Calculated properties

| formula | space group | case | experiment | functional | volume [Å³/atom] |
|---|---|---|---|---|---|
| A15 V3Al | - | NSP calculation | - | PBE | 13.9 |
| ZrTaSiPb | Pmmm | at 12 GPa | - | PBE | 18.4 |
| rutile TiO2 | P42/mnm | +1.5% uniaxial strain along [001] | unstrained TiO2 (P42/mnm): volume 10.39 Å³/atom (diffraction) | PET-MAD-S 1.6 (machine-learned potential) | 10.5 |
| Hf5NbC4 | P-3m1, trigonal | - | - | PBEsol | 14.5 |
| HfRhGe | P-62m, hexagonal | -2% equibiaxial strain in (0001) | - | r²SCAN | 15.9 |
| SnSiGe2 | I-42d | -3% biaxial strain in the (001) plane | - | GFN1-xTB (tight binding) | 24.5 |
| Sc2O3 (scandia) | R3m, rhombohedral | - | Sc2O3 (Ia-3): volume 11.92 Å³/atom (diffraction) | PBEsol | 12.1 |
| RbLuAsI | R3m | at 1 GPa | - | PBE+D3(BJ) | 32.3 |